1. gas-phase metathesis [CoCl2(tmeda)] + BH3 → [CoHCl(tmeda)] + BH2Cl, tmeda: tetramethylethylenediamine: collision-limit rate theory on ωB97M-V//ωB97X-D3(BJ) (remark: not checked against measurements; no saddle was found, and the real rate may be far lower) upper limit to log10 of the reaction efficiency k/k_coll at 100 °C (high-pressure limit) -10.4, upper limit to log10 of the reaction efficiency k/k_coll at 200 °C (high-pressure limit) -7.9, upper limit to log10 of the reaction efficiency k/k_coll at 300 °C (high-pressure limit) -6.3, upper limit to log10 of the reaction efficiency k/k_coll at 400 °C (high-pressure limit) -5.2
2. gas-phase reaction SbH2(NHMe) → SbH3 + HN=CH2: transition-state theory on ωB97M(2)//PBE0-D3(BJ) (remark: not checked against measurements) log10 of the high-pressure-limit rate constant in s⁻¹ at 200 °C -21.5, log10 of the high-pressure-limit rate constant in s⁻¹ at 300 °C -15.4, log10 of the high-pressure-limit rate constant in s⁻¹ at 400 °C -11.2
3. normal As-As bond close to the interface between Al2O3 and the As-terminated In0.5Ga0.5As(001) surface, 1.2 Å into the In0.5Ga0.5As from interface 1, the upper As-terminated (001) face of In0.5Ga0.5As against Al2O3, total charge 0, reaction: among the atoms of As-As + H2, a step that breaks As-As and H-H and forms As-H and As-H: HISS (remark: one path at one site in one model; a more direct path may be much lower; not checked against measurements) apparent activation energy relative to the separated neutral site and gas-phase H2 1.32 eV
4. the gas-phase reaction GaH2(SiH3) → GaH + SiH4: ωB97M-V//PBE0-D3(BJ) (remark: not checked against measurements) enthalpy of activation at 298 K (one step) 153.3 kJ mol⁻¹, one-step Gibbs energy of the transition state relative to the reactants at 298 K and 1 bar 158 kJ mol⁻¹, one-step Gibbs energy of the transition state relative to the reactants at 500 K and 1 bar 162 kJ mol⁻¹, one-step Gibbs energy of the transition state relative to the reactants at 700 K and 1 bar 166 kJ mol⁻¹
5. gaseous HfCl(NMe2), name: chloro(dimethylamido)hafnium: r2SCAN-D4//ωB97X-D3(BJ) (remark: not checked against measurements; the spin-orbit correction may lower a closed shell slightly too much) vertical ionization potential 6.73 eV, IE_ad 6.34 eV, EA (vertical) 0.51 eV, adiabatic electron affinity (AEA) 0.60 eV
6. amorphous In-Zn oxide (In:Zn = 1:3), O atom (neighbours Zn at 1.95 Å (which has 4 O), Zn at 2.12 Å (4 O), In at 2.13 Å (5 O), In at 2.15 Å (5 O)), defect-free, quenched sample 3: DFT (r2SCAN) (remark: not checked against measurements; a learned potential made the glass) initial-state ΔBE(O 1s) vs. the O mean in the defect-free film -0.02 eV
7. Al8Mo3 (C2/m), Al on Mo's site paired with one Mo vacancy, cell with β = 101°: RPBE (remark: not checked against measurements; uses lower magnetic states in which it wasn't relaxed) Eb (> 0 is attractive) for Mo vacancy and Al on Mo's site 0.27 eV
8. cubic perovskite ScRh3B, geometry optimized at the r²SCAN level: r2SCAN+SOC Sharvin conductance per unit area through the (001) plane 0.622 ×10¹⁵ S/m², Sharvin conductance per unit area through the (110) plane 0.583 ×10¹⁵ S/m², Sharvin conductance per unit area through the (111) plane 0.603 ×10¹⁵ S/m²
9. silicon dangling bond with three oxygen back bonds near the interface between SiO2 and the polar surfaces of 4H-SiC, 4.6 Å into the amorphous SiO2 from interface 1, the Si face, (0001), of 4H-SiC against SiO2, total charge 0, reaction: Si-H + NH3 → Si-NH2 + H2: r2SCAN+rVV10 + transition-state theory with a kT/h prefactor (remark: one path at one site in one model; an end point may not be fully relaxed; not checked against measurements) log10 kr (s⁻¹, ZPE-corrected, T = 125 °C) -17.8, log10 kr (s⁻¹, ZPE-corrected, T = 400 °C) -5.0
10. single Hf atom on freestanding 1H-WS2 monolayer with one S vacancy in the top S layer: rev-vdW-DF2 on r2SCAN+rVV10 geometries (remark: not checked against measurements) Eb(top→bottom) through the sheet, referenced to the landing site 6.41 eV, penetration barrier from below, relative to the landing site 2.92 eV
11. B2 PdCu (Pm-3m), geometry optimized at the r²SCAN level: PBEsol + Boltzmann transport with a constant relaxation time (remark: the same calculation in r2SCAN missed its lab check on Hall coefficients for a constant mean free path; the mean Hall coefficient's sign depends on the scattering that is assumed) ordinary Hall coefficient R0 in the weak-field limit at 295 K (negative for electron-like carriers) -0.693 ×10⁻¹⁰ m³/C
12. Cu segregated at the Σ9 (221)[1-10] symmetric tilt grain boundary in fcc Rh, one impurity atom per 0.87 nm²: DFT (r2SCAN) (remark: this method missed its lab check) solute binding energy at the most stable site relative to a substitutional site in bulk Rh, negative if bound -0.13 eV
13. short-circuited ZrB2(0001)/Al0.67Sc0.33N(0001)/ZrB2(0001) capacitor with a wurtzite film and B-terminated electrodes, single-domain ordered alloy film of 8 cation planes, less abundant cation in zigzag chains, atomically sharp contacts to AlB2-type ZrB2 strained to the film: PBEsol on r2SCAN+rVV10 geometries (remark: the same calculation in HSE06 missed its lab check) φBn at the interface where P points from the electrode into the film 0.99 eV, electron barrier height for polarization directed toward the interface 2.02 eV, φBp at the interface where P points from the electrode into the film 2.03 eV, p-type SBH (polarization into the interface) 1.01 eV
14. In-Ga-Zn oxide (amorphous, 5:1:3 metal atomic ratio), metal with a share of the trapped electrons at an O vacancy holding one H (charge -1; with two electrons trapped on metals): r2SCAN ΔSCF (remark: not checked against measurements; a learned potential made the glass; most sites may ionize in a larger cell; most sites are probably less stable than at charge +1) In 3d binding energy shift scatter (1σ, 10 sites where the selected atom is In) 0.16 eV
15. Pca2₁ Hf0.5Zr0.5O2 with Lu on 12.5% and Nb on 12.5% of the cation sites, zero stress, single Hf12Zr12Lu4Nb4O64 SQS, homogeneous polarization switching via Pbcm, O ions crossing the cation planes: r2SCAN+rVV10 V/N_cation at the transition state 32.85 Å³, calculated band gap (at the transition state) 3.43 eV
16. In-Ga-Zn oxide (amorphous, 1:3:6 metal atomic ratio), O atom (bonded to 1 Ga and 2 Zn; 3.89 Å from the defect) at interstitial H (charge +1; as a hydroxyl; nearest metals Zn at 2.4 Å, Ga at 2.5 Å, Zn at 2.6 Å, Zn at 2.8 Å and Zn at 2.9 Å): LAK on r2SCAN geometries (remark: such values missed their lab check; a learned potential made the glass) nuclear quadrupole coupling constant C_Q of ¹⁷O 4.63 MHz
17. Y2CuGe6 (Amm2), relaxed using the r2SCAN functional, b the shortest axis and c the longest: PBEsol + Boltzmann transport with a constant relaxation time (remark: the same calculation in r2SCAN missed its lab check on Hall coefficients for a constant mean free path) initial slope dρ_H/dB of the ordinary Hall resistivity for B ∥ a at 295 K (negative if electron-like) 3.17 ×10⁻¹⁰ m³/C, ordinary Hall coefficient for B ∥ b and ωcτ ≪ 1 at 295 K (RH < 0 for electrons) 9.29 ×10⁻¹⁰ m³/C, low-field ordinary Hall coefficient RH at 295 K for B ∥ c 1.18 ×10⁻¹⁰ m³/C, ordinary RH at 295 K (low-field limit, directional average, negative if electron-like) 4.55 ×10⁻¹⁰ m³/C
18. gas-phase dissociation CH2=NH⁺ → HCNH⁺ + H, parent molecule: methanimine: ωB97M-V//ωB97X-D3(BJ) (remark: not checked against measurements) 0 K dissociation energy 1.27 eV
19. polar orthorhombic HfO2 (space group 29) with cation-site Al at 6.25% and compensating O vacancies on 1.56% of the O sublattice, (001) film, εxx = εyy = -1%, single SQS cell (Hf30Al2O63): r2SCAN+rVV10 mean Bader net atomic charge on aluminum 2.60 e, mean Bader net atomic charge on hafnium 2.72 e, mean Bader net atomic charge on oxygen -1.38 e
20. dissociation of gaseous Mo(NH2)3 into Mo(NH2)2 and NH2: B2GP-PLYP-D3(BJ)//ωB97X-D3(BJ) (remark: not checked against measurements) bond strength (BDE, 0 K) 3.61 eV
21. F dopant at the O site of amorphous In-Ga-O with cation ratio In:Ga = 1:5, at an O site with original bond lengths of 1.83 and 1.85 Å (Ga–O) and 2.13 Å (In–O), EF at the CBM, relative to ½F2 and ½O2: DFT (r2SCAN) (remark: a learned potential made the glass; not checked against measurements; one site in one model) defect formation energy E^f[X^q] for q = +1 0.04 eV
22. Nb5GaSn2 (I4/mcm): DFT (r2SCAN) lattice parameter a 10.674 Å, lattice parameter c 5.158 Å [experimental value: a = 10.586, c = 5.177 Å]
23. elementary step *Ir(CH3C(O)CC(CH3)O)(acac) → *Ir(acac) + *CH3C(O)CC(CH3)O over Ir(111), acac: acetylacetonate: optB88-vdW//rev-vdW-DF2 (remark: the same calculation in rev-vdW-DF2 missed its lab check) energy barrier for the surface reaction from the adsorbed initial state 0.89 eV
24. clean (110) facet of W, tetrakis(dimethylamido)zirconium adsorbed on a full inhibitor layer of aniline (bound by aniline → C6H6N* + ½ H2; 2.0 per nm²), 1.48 nm² supercell: optB88-vdW//r2SCAN+rVV10 (remark: not checked against measurements; its electronic state is in doubt) molecular E_ads, negative for exothermic adsorption -1.13 eV